{"compound": "CuSnO₂", "space_group": "P4mm", "system": "nanosheet, 3 ML", "method": "PBE+D3(BJ)", "work function Φ [eV]": 5.12}
{"compound": "Cs₄Ba₅Na₃", "space_group": "Amm2", "method": "MS2", "remark": "doubtful: it includes the strain energy of another functional's geometry", "formation enthalpy [eV/atom]": 0.18}
{"compound": "KSbSe2", "space_group": "P2/c", "method": "PET-MAD-S 1.6 (machine-learned potential)", "atomic volume [Å^3/atom]": 33.2, "experiment": "KSbSe2 (P-1): volume = 30.48 Å³/atom (diffraction)"}
{"compound": "(112̄0) Li₂Pt surface", "space_group": "P6/mmm", "system": "6.3 Å thin film", "method": "GGA-PBEsol", "DOS near EF (about ±0.2 eV) [states/eV per atom]": 0.284}
{"compound": "(112̄0) VMoN₂ surface", "space_group": "P6₃/mmc", "system": "6.9 Å thin film", "method": "r²SCAN", "DOS near EF (about ±0.2 eV) [states/eV per atom]": 0.588}
{"compound": "IrCu", "space_group": "P-6m2", "system": "(11-20) surface, 6.6 Å film", "method": "GGA-PBE", "work function Φ [eV]": 4.72}
{"compound": "Ga₄ScAlN₆", "space_group": "Cm", "system": "S at the N position (site 2 of 6), site fraction 1/18", "method": "LDA", "remark": "doubtful: it includes the strain energy of another functional's geometry", "substitution energy [eV]": 3.27}
{"compound": "(0 0 1) TiGe₂O₆ surface", "space_group": "C2", "system": "17.3 Å thin film", "method": "GGA-PBE", "E_vac − E_VBM [eV]": 8.30}